Simulation summary

formula	space group	system	observed	theory	calculated bandgap energy [eV]
Co4Ni5(001)	I4/mmm	3.5 Å film	-	HISS	0.00
TaNb3S10	P1	-	-	GW (G₀W₀@PBE)	0.93
CaO4Cl2	Ccce	-	-	GW (G₀W₀@r²SCAN)	5.94
SrGaN(100)	P4/nmm	7.5 Å film	-	DFT (PBEsol)	0.00
Ru3Ir2NiAl2	-	(110) surface slab, about 8 Å thick (on the ordered crystal's own axes)	-	hybrid DFT (HSE06)	0.00
BaNi2Si	R-3m	-	-	HISS	0.00
CdSnCl6(11-20)	R-3	9.4 Å film	-	DFT (r2SCAN)	1.64
Mg5Pd6Sn(001)	P2/m	19.9 Å film	-	hybrid DFT (HSE06)	0.00
ordered Al0.6In0.4P0.4Sb0.6	Imm2	-	-	DFT-LDA	0.66
V2Mo	-	(110) surface slab, about 11 Å thick, with Nb for the outermost V	-	hybrid DFT (HSE06)	0.00
BaTa2S6	C2/m	-	-	DD-RSH-CAM	2.17
Ba2SbSnP(010)	P21/m	9.2 Å film	-	hybrid DFT (HSE06)	1.34
ordered GeSe0.375S0.125Te0.5	-	ultrathin sheet	-	HSE12	1.03
Ni2CuTe6	C2/m	-	-	HSE06+D3(BJ)	0.00
WSSe	Pnnm	-	WSSe (P3m1): optical gap = 1.84 eV (film, 1 layer, photoluminescence band centre)	HSE06+D3	1.57
Co3GaAl2(110)	P4/mmm	4.0 Å film	-	PBEsol+DMFT	0.00
Lu2Au2In	P4/mbm	-	-	HISS	0.00
NbMo3S4Se4	Cm	-	-	BEEF-vdW	0.00
CoPS	P21/c	(010) surface, 13.4 Å film	bulk CoPS (pyrite-type derivative, tetragonal): band gap = 0.4 eV (298 K)	hybrid DFT (HSE06)	0.87
TlGaSe2	I4/mcm	-	TlGaSe2 (C2/c): band gap = 1.93 eV	GW (G₀W₀@HSE06)	1.16
MoReS2Te2	Imm2	-	-	DFT (PBEsol)	0.00
BaSrSnO4	Cmc21	-	-	hybrid DFT (HSE06)	4.40
CdZn3Se4	I-42m	-	CdZn3Se4 (alloy, F-43m): band gap = 2.46 eV (film, 15 K, photoluminescence)	hybrid DFT (HSE06)	2.06
La2Rh2Ga	Cmce	-	-	SOGGA	0.00